Simulation summary

## orthorhombic S₄SnTi (space group F222)
DFT-PBE results
calculated bandgap energy: 0.5 eV

## triclinic BiO₃PbS₃Sb (space group P1)
LAK results
calculated bandgap energy: 0.9 eV

## tetragonal hafnium zirconate (HfZrO₄) (space group I4₁/a), (110) surface plane, 5.4 Å slab
HSE06@PBE results
calculated bandgap energy: 4.8 eV

## tetragonal NbRu₂Ti (space group P4/mmm)
RPBE results
calculated bandgap energy: 0.0 eV

## MoSi2-type AlAu2 (space group I4/mmm), (001) surface, 4.4 Å film
DFT-r2SCAN results
calculated bandgap energy: 0.0 eV
experiment: bulk AlAu2 (phase not stated): band gap 0 eV (metallic, no gap)

## monoclinic GeSi₄Sn₃ (space group Cm)
DFT-PBEsol results
calculated bandgap energy: 0.0 eV

## InTe (space group R3m)
PBEsol+D3(BJ) results
calculated bandgap energy: 0.1 eV
experiment: InTe (tetragonal TlSe-type, I4/mcm): band gap 0.4 eV (77 K, scanning tunnelling spectroscopy)

## ZnBi2Se4 (space group R-3m), sheet, 1 layer
PBE+D3(BJ) results
calculated bandgap energy: 0.9 eV

## lonsdaleite (carbon) (space group P6₃/mmc), (101̄0) surface plane, 6.5 Å thick hydrogen-passivated film
SCC-DFTB+LJ (tight binding) results
calculated bandgap energy: 7.3 eV
experiment: C (diamond, Fd-3m): band gap 5.45 eV (undoped)

## Ni2MgSn (space group Fm-3m), (110) surface, 8.6 Å film
PBE+rVV10L results
calculated bandgap energy: 0.0 eV

## orthorhombic Li₂N₂PbSr (space group Fmmm)
HSEsol results
calculated bandgap energy: 0.0 eV

## monoclinic Al₈As₄In₂P₅Sb (space group Cm)
rSCAN results
calculated bandgap energy: 1.1 eV

## InAl3As3Sb (space group Cm)
DFT-HSE06 results
calculated bandgap energy: 1.4 eV

## orthorhombic zinc silicon nitride
B3LYP results
calculated bandgap energy: 5.4 eV

## elemental gallium-I, (010) surface plane, 15.5 Å slab
PBE+D3(BJ) results
calculated bandgap energy: 0.0 eV
experiment: bulk Ga (Cmce): band gap 0 eV (a metal, no gap)

## rhombohedral BiSSbTe₂ (space group R3m)
HSE06@PBE results
calculated bandgap energy: 0.7 eV

## rhombohedral AgNa₃O₁₂Sb₂Ta₂ (space group R3)
DFT-PBE results
calculated bandgap energy: 2.0 eV

## rhombohedral GST-124 (GeSb₂Te₄) (space group R3m), 2D sheet, 1-layer-thick film
DFT-HSE06 results
calculated bandgap energy: 0.6 eV

## triclinic S₄Se₂Sn₃ (space group P1̄), 2D sheet, 1-layer-thick film
HSE06@PBE results
calculated bandgap energy: 2.0 eV

## L21 AlAu₂Mn, (110) surface plane, 9.0 Å slab
DFT (LDA) results
calculated bandgap energy: 0.0 eV

## AuIn, (110) film, about 8 Å thick, with Ni for the outermost Au
DFT-PBEsol results
calculated bandgap energy: 0.0 eV

## monoclinic Ni₃Sn₄ (space group C2/m), (001) surface plane, 10.2 Å slab
PW91 results
calculated bandgap energy: 0.0 eV
experiment: bulk Ni3Sn4 (C2/m): band gap 0 eV (metallic, no gap)

## aluminium antimonide (AlSb), (110)-oriented slab, ≈8 Å thick, Sb → Bi substitution at the outermost Sb sites
DFT-PBEsol results
calculated bandgap energy: 0.0 eV

## Pb3CdTe4 (space group C2/m), (100) surface, 14.6 Å film
DFT-PBEsol results
calculated bandgap energy: 0.8 eV